{"compound": "monoclinic CuS2 (copper disulfide)", "space_group": "C2/m, monoclinic", "method": "r2SCAN+rVV10", "volume per atom [Å^3/atom]": 16, "measured": "CuS2 (P21): volume = 15.50 Å³/atom (293 K, diffraction)"}
{"compound": "rhombohedral InGaS3", "space_group": "R3m, rhombohedral", "method": "DFT-HSE06", "calculated E_g [eV]": 2.0, "measured": "InGaS3 (P61): band gap = 2.73 eV (imaging spectroscopic ellipsometry)"}
{"compound": "hexagonal LaNiGa", "space_group": "P-62m, hexagonal", "method": "DFT-r2SCAN", "magnetization M [μB per atom]": 0.0}
{"compound": "cubic NaTh7", "space_group": "Fm-3m, cubic", "method": "r2SCAN+rVV10", "E_form [eV per atom]": 0.2}
{"compound": "NiTa3S6", "space_group": "Cm", "method": "r2SCANh", "calculated E_g [eV]": 0.0, "measured": "NiTa3S6 (P6322): band gap = 0 eV (metallic, no gap)"}
{"compound": "rhombohedral CeYb4O5", "space_group": "R-3m, rhombohedral", "system": "pH: 7", "method": "a Pourbaix diagram (r2SCAN+U, with tabulated energies of ions and oxides)", "ΔG_pbx (pH 7, 1.23 V) [eV per atom]": 1.58, "atomic fraction lost to dissolution or gas evolution at pH 7 and 1.23 V (excluding O and H) [%]": 80, "V(O-containing solid products)/V(parent) at pH 7, E = 1.23 V": 0.3}
{"compound": "tetragonal NiNbO4", "space_group": "I41md, tetragonal", "method": "DFT-r2SCAN", "largest site-resolved magnetic moment [μB]": 0.94, "magnetic polarization J [T]": 0.18, "min(E_non-FM) − E_FM [meV per magnetic atom]": 45.9}
{"compound": "cubic ordered Cs0.5K0.5Te", "space_group": "Fm-3m, cubic", "method": "DFT-PBE", "volume per atom [Å^3/atom]": 43}